Calculated properties

formula  space group  case  method  remark  result  observed
ordered Na0.5Li0.5TaO3  #146  -  SevenNet-l3i5 (machine-learned potential)  -  bulk modulus 104 GPa  -
ordered Ga0.5Al0.5P  #160  at 0.5 GPa  PBE+D3(BJ)  -  volume per atom 20.1 Å³ per atom  -
MgBe2N2  P-3m1  -  LDA  -  theoretical minimum direct energy gap 5.157 eV  -
LaNi2Si  #166  -  PW91  -  volume per atom 17.6 Å³ per atom  volume = 17.63 Å³/atom (293 K, diffraction)
RbCo2F5  #74  -  PBE+U  -  largest single-site spin moment (m_max) 2.790 μ_B  -
ordered NbMoS0.5Se3.5  #156  -  LDA  doubtful: it includes the strain energy of another functional's geometry  ΔEf -0.85 eV atom⁻¹  -
Cu3CS  #38  -  PBEsol  -  density of states within about 0.2 eV of the Fermi energy 0.532 states/eV per atom  -
Cd2ZnS2Se  #44  -  PBE  doubtful  static dielectric constant 10.7  -